First-principles data

- Lu12Zr10O34(BO4)(PO4) [Cm, monoclinic]: r²SCAN net magnetic moment μ 0.0 μ_B/atom
- Fe2AlB2 [Pbam]: r²SCAN volume 9 Å^3/atom [measured: Fe2AlB2 (Cmmm): volume 9.28 Å³/atom (diffraction)]
- MnFeRh2 [Fm-3m], (111) surface: r²SCAN surface energy σ 2.5 J/m²
- Pd2RhSbTe2 [Pnma, orthorhombic]: GGA-PBEsol E_form -0.4 eV/atom
- rutile HfO2 [P42/mnm]: r²SCAN volume 13 Å^3/atom [measured: HfO2 (P21/c): volume 11.53 Å³/atom (diffraction)]
- TaV3O10 [P4]: r²SCAN net magnetic moment μ 0.0 μ_B/atom
- YAlO3 [Imma, orthorhombic]: r²SCAN volume 10 Å^3/atom [measured: YAlO3 (P63/mmc): volume 12.34 Å³/atom (diffraction)]
- CaNiSb [Pnma, orthorhombic]: r²SCAN net magnetic moment μ 0.0 μ_B/atom
- Zr5Sb3O [Pnma]: r²SCAN mass density 7.19 g cm⁻³, cohesive energy 5.53 eV/atom, D(E_F) 0.428 per eV per atom
- SrBeI4 [I41/amd]: r2SCAN+rVV10 K_0 22 GPa
- (110)-oriented AcCoSi surface [P213, cubic]: RPBE C adsorption energy (RPBE) 1.94 eV
- Nb5S2 [I4/mmm, tetragonal]: r2SCAN+rVV10 net magnetic moment μ 0.0 μ_B/atom
- TiO(SO4) [C2/c, monoclinic]: r²SCAN net magnetic moment μ 0.0 μ_B/atom
- LiMn2Si2Te6 [P312, trigonal]: r²SCAN net magnetic moment μ 0.8 μ_B/atom
- YC7 [C2/m]: r2SCAN+D4 mass density 3.53 g cm⁻³, decomposition energy ΔE_d (compound minus competing phases) 62 meV/atom, D(E_F) 0.19 per eV per atom
- Co2IrP3I5F9 [C2, monoclinic]: r²SCAN mass density 3.83 g cm⁻³, decomposition energy ΔE_d (compound minus competing phases) 17 meV/atom, cohesive energy 3.72 eV/atom
- ZnAl2As2Te [Pmn21, orthorhombic]: HSE valence-band N_v*K* at the HSE06 level 1.4, HSE06 hole effective mass along the lightest direction 0.19 m₀, largest principal hole effective mass (HSE06) 2.83 m₀, min[E_VB1(k) − E_VB2(k)] for the top two valence bands near the VBM (HSE06) 0.11 eV, assured HSE06 complexity factor for holes 1.4, assured hole density-of-states effective mass (HSE06) 0.54 m₀
- FeNiSn [Cmcm, orthorhombic]: r²SCAN volume 14 Å^3/atom
- Tb5Ag2Sb [Pna21], (210) surface: r2SCAN+rVV10 (remark: perhaps lowered by a distortion) surface energy σ 1.2 J/m²
- (010)-oriented Er3Ru2GaGe2 surface [Cmcm, orthorhombic]: RPBE N adsorption energy (RPBE) -1.08 eV
- (01-1)-oriented SrMo4Re2Se8 surface [P-1, triclinic]: r²SCAN surface energy σ 0.4 J/m²
- (102)-oriented RuOsTe4 surface [P21212, orthorhombic]: r2SCAN+rVV10 ionization energy 4.8 eV
- Sc2CO [R-3m, rhombohedral]: r²SCAN K_0 173 GPa
- NbRh4Ge [P4/mmm, tetragonal]: r²SCAN net magnetic moment μ 0.0 μ_B/atom
- VMoO5 [P4/n], (001) surface: r2SCAN+U+rVV10 H2O adsorption energy at a metal or metalloid cation site -0.71 eV, E_ads(H2O) − E_ads(NH3) on a metal or metalloid ion 0.09 eV, NH3 adsorption energy at a metal or metalloid cation site -0.79 eV
- Li2MgTi3O8 [P63mc, hexagonal]: HSE calculated E_gap 4.2 eV
- Cr8Se13 [C2/m, monoclinic]: r²SCAN K_0 45 GPa
- Mn2InN [R-3m, rhombohedral]: r²SCAN calculated E_gap 0.0 eV
- ScWC2 [P63/mmc]: r²SCAN volume 11 Å^3/atom
- LiGeSiN3 [Cc, monoclinic]: r2SCAN+rVV10 volume 10 Å^3/atom
- KLi2Pt6Al12 [R-3m, rhombohedral]: r²SCAN net magnetic moment μ 0.0 μ_B/atom
- Gd2GeO5 [P21/c, monoclinic]: r2SCAN+rVV10 E_form -3.2 eV/atom